First-principles data

MS-PBEl run on tetragonal CsAgBr₂Cl (space group I4/mmm, #139), neutral bromine-on-chlorine antisite, 30-atom simulation cell, with respect to the elemental phases (remark: doubtful: it includes the strain energy of another functional's geometry) finished: formation energy = 0.33 eV
DFT-LDA run on monoclinic Bi₃PS₃ (space group P2₁/m, #11) (remark: doubtful: it includes the strain energy of another functional's geometry) finished: formation energy = -0.30 eV/atom
GW (G₀W₀@r2SCAN) run on rhombohedral Bi₃InO₆ (space group R-3, #148), selenium-on-oxygen substitution (4-fold site), 1 out of 24 finished: calculated widest gap near the Fermi level = 2.865 eV, calculated gap between filled and empty levels = 2.865 eV
DFT-LDA run on monoclinic arsenic triselenide (space group C2/m, #12) (remark: doubtful: it includes the strain energy of another functional's geometry) finished: formation energy = -0.06 eV/atom; vs observed: As2Se3 (P21/c): formation enthalpy = -85.9 kJ/mol (at 298 K, by fluorine combustion calorimetry)
GGA-PBEsol run on tetragonal Ag₂CuSnTe₄ (space group I-42m, #121), (100) facet, t_film = 6.1 Å finished: density of states within about 0.2 eV of the Fermi level = 0.585 states/eV per atom
GGA-PBEsol run on V2TaNbO8 (space group Immm), (010) surface, 9.8 Å film finished: surface energy = 1.01 J/m2
HSE run on tetragonal SrCaSi₄ (space group I-4m2, #119) finished: density of states within about 0.4 eV of the Fermi level = 0.239 states/eV per atom
r²SCAN run on GaVO4 (space group Pnc2), Si substituting for Ga, 12.5% Si finished: lattice constant a = 4.746 Å, lattice constant b = 4.396 Å, lattice constant c = 5.515 Å, mean distance from the doped site to its 6 nearest neighbours = 1.816 Å, change in volume per atom = -1.722 %
HISS run on monoclinic Ca₂Ti₃O₈ (space group C2/m, #12), (110) facet, t_film = 5.2 Å finished: calculated band gap = 5.41 eV
r2SCAN+rVV10 run on monoclinic NbW₂S₃Te₃ (space group Cm, #8), neutral tungsten vacancy (10-fold site), supercell of 27 atoms finished: largest shift of a host atom = 0.154 Å
GGA-PBEsol run on orthorhombic germanium disulfide (space group Fdd2, #43), iridium-on-germanium substitution (site 1 of 2), 16.7% Ir doping finished: net spin moment of the cell = 1 μB, largest spin moment on one atom = 0.349 μB
PET-OMat-S (machine-learned potential) run on Ca2Pb4Te3Se3 (space group Pmmm) finished: formation energy = -0.89 eV/atom